DFT results

Q: What does r2SCAN give for Ti4Mo3 (space group R-3, No. 148)?
A: The V/N is 16.1 Å³ per atom.

Q: What does r2SCAN give for RaZnCl2F2 (space group Cmc2_1, No. 36)?
A: The V/N is 20.8 Å³ per atom.

Q: What does r2SCAN give for Bi4ZnSi3O13 (space group P6_3, No. 173)?
A: The V/N is 13.1 Å³ per atom.

As measured, ScVO4 (I41/amd) has a volume of 11.79 Å³/atom (296 K, diffraction).
Task: estimate the r2SCAN result for ScVO4 (space group P2/c).
Answer: V/N 10.2 Å³ per atom

Task: estimate the r2SCAN+rVV10 result for Cs2Si2Te5 (space group P213).
Answer: V/N 42.0 Å³ per atom

Task: estimate the HSEsol result for KScSnS4 (space group C2/m, No. 12).
Answer: V/N 25.7 Å³ per atom

Task: estimate the PBEsol result for KZnGa3P4 (space group P3m1).
Answer: V/N 21.1 Å³ per atom

Q: What does r2SCAN+rVV10 give for GeSiS4 (space group I-4, No. 82)?
A: The V/N is 22.5 Å³ per atom.

Q: What does r2SCAN give for Sr6TeO6F6 (space group R-3, No. 148)?
A: The V/N is 16.1 Å³ per atom.

Task: estimate the HSEsol result for BeGa2O4 (space group I-42d, No. 122).
Answer: V/N 9.8 Å³ per atom

Q: What does r2SCAN give for Sr3La2Bi2Sc2O7 (space group I4/mmm, No. 139)?
A: The V/N is 19.7 Å³ per atom.

Task: estimate the r2SCAN+rVV10 result for Cs2AgAu (space group Fm-3m).
Answer: V/N 38.6 Å³ per atom

Task: estimate the r2SCAN result for Sc2InAl5 (space group P4/mmm).
Answer: V/N 17.9 Å³ per atom

Q: What does r2SCAN give for CdSb2 (space group Pna21)?
A: The V/N is 36.0 Å³ per atom.

Q: What does r2SCAN give for Re2IrB6 (space group Cmcm, No. 63)?
A: The V/N is 9.1 Å³ per atom.

Task: estimate the r2SCAN result for Cr3N2 (space group I4/mmm, No. 139).
Answer: V/N 9.9 Å³ per atom

Q: What does r2SCAN+rVV10 give for Cd2ZnBe7Te10 (space group P-4m2, No. 115)?
A: The V/N is 25.3 Å³ per atom.

Experimentally, HfSnS3 (Pnma) has a volume of 23.42 Å³/atom (diffraction).
Q: What does r2SCAN+rVV10 give for HfSnS3 (space group Pnma)?
A: The V/N is 22.7 Å³ per atom.

Task: estimate the HSE06 result for HgCd3GeTe6 (space group P-42_1m, No. 113).
Answer: V/N 35.4 Å³ per atom

Task: estimate the optB86b-vdW result for BS (space group P63/mmc).
Answer: V/N 13.7 Å³ per atom

Task: estimate the r2SCAN+rVV10 result for BaLaThCu3Sb4 (space group Cc, No. 9).
Answer: V/N 24.5 Å³ per atom

Task: estimate the r2SCAN result for VCo (space group Pm-3m, No. 221).
Answer: V/N 12.1 Å³ per atom

Task: estimate the HSE06+D3 result for (OF2)(CF4) (space group Imm2).
Answer: V/N 18.6 Å³ per atom

Q: What does r2SCANh give for Pb4Sn2NbAsO13 (space group C2, No. 5)?
A: The V/N is 13.6 Å³ per atom.